DFT results

compound & space group & system & functional & remark & result & measured \\
\hline
alpha-PbBiVO₅ & - & uniaxially strained by -1% along [001] & r2SCAN meta-GGA & doubtful: two programs disagree under PBEsol & a-axis length 5.938 Å & PbBiVO5 (P-1): a = 5.609, b = 7.111, c = 7.298 Å (298 K, X-ray and neutron diffraction, on the paper's own axes) \\
KLiSe (potassium lithium selenide) & P4/nmm, No. 129 & - & GGA-PBEsol & - & a-axis length 4.458 Å; length of lattice vector c 7.187 Å; mass per unit volume 2.907 g/cm³; ⟨dNN⟩ 2.851 Å; smallest first-neighbour distance of selenium 2.625 Å; distance from selenium to the furthest atom in its first coordination sphere 2.625 Å & a = 4.517, c = 7.241 Å (Guinier X-ray powder diffraction) \\
Bi₂Ge₂O₇ & C2/m, No. 12 & under an applied pressure of 12 GPa & r2SCAN meta-GGA & - & a-axis length 7.194 Å; lattice constant b 7.523 Å; length of lattice vector c 4.983 Å; mass per unit volume 8.369 g/cm³; ⟨dNN⟩ 1.829 Å & - \\
Al₄SiGe₃P₄ & Cm, No. 8 & - & r2SCAN meta-GGA & - & a-axis length 19.43 Å; lattice constant b 3.902 Å; length of lattice vector c 6.751 Å; mass per unit volume 3.121 g/cm³; ⟨dNN⟩ 2.375 Å; conventional unit cell angle β 96.64 degrees & - \\
Sc₃Cu₂Zn₃ intermetallic & P6̄2m, No. 189 & - & r2SCAN meta-GGA & doubtful: the k-mesh, or the interpolation on it, may be too coarse & a-axis length 6.728 Å; length of lattice vector c 3.498 Å & - \\
α-titanium & - & uniaxially strained by -0.8% along [11̄00] & GGA-PBEsol & - & a-axis length 2.885 Å; length of lattice vector c 4.602 Å; mass per unit volume 4.767 g/cm³; ⟨dNN⟩ 2.841 Å; smallest first-neighbour distance of titanium 2.841 Å; distance from titanium to the furthest atom in its first coordination sphere 2.908 Å & unstrained Ti (α, hcp, P63/mmc): a = 2.95, c = 4.683 Å, density = 4.51 g/cm³ (293 K) \\
Ag2B2TeS2Se & C2 & +1.2% biaxial strain in the (001) plane & r2SCAN meta-GGA & - & a-axis length 10.42 Å; lattice constant b 5.535 Å; length of lattice vector c 6.099 Å; mass per unit volume 5.619 g/cm³; ⟨dNN⟩ 2.160 Å; smallest first-neighbour distance of sulfur 1.924 Å & - \\
Sn₂PbSi (tin lead silicide) & P6̄m2, No. 187 & uniaxially strained by -2% along [0001] & r2SCAN meta-GGA & - & a-axis length 4.503 Å; length of lattice vector c 14.64 Å; mass per unit volume 6.108 g/cm³; ⟨dNN⟩ 2.678 Å; smallest first-neighbour distance of silicon 2.381 Å; distance from silicon to the furthest atom in its first coordination sphere 2.702 Å & - \\